We ran r²SCAN+D3 on double perovskite Ba2MgWO6 in Fm-3m (remark: without LO-TO splitting) and found that its highest optical phonon frequency at Γ is 819 cm^-1. Measurements on it find a highest zone-centre phonon of 812 cm⁻¹ (powder, Raman). We ran vdW-DF3-opt2 on Ti5Ge3 in P63/mcm and found that its total magnetic moment per atom is 0.00 μ_B/atom. When 2H-stannic sulfide (on the r2SCAN+rVV10 structure) is calculated with QSGW, the theoretical E$_g$ is 2.97 eV. In experiments on it, the band gap is 2.21 eV (single crystal, grown by chemical vapor transport). We ran HSEsol on iron thiophosphate in No. 12 and found that its theoretical minimum direct band gap is 2.41 eV. We ran revPBE on thiospinel iron thiochromite and found that its total magnetic moment per atom is 0.29 μ_B/atom. In experiments on it, the saturation moment per atom is 0.2686 μB (normal spinel, single crystal, 4.2 K, SQUID magnetometry). We ran PET-OMat, harmonic, on a structure that the potential relaxed and DFT didn't on wurtzite CdSe in P63mc (remark: without LO-TO splitting) and found that its highest optical phonon frequency at Γ is 174 cm^-1. We ran OFR2 on B1 lead monotelluride and found that its lattice parameter along the a axis is 6.457 angstrom. In the lab, PbTe (Fm-3m) shows a = 6.461 Å (single crystal, undoped). We ran PBEsol on phenacite (beryllium orthosilicate) and found that its ΔE$_f$ is -2.84 eV per atom. Measurements on it find a formation enthalpy of -2146 kJ/mol (trigonal, 298 K).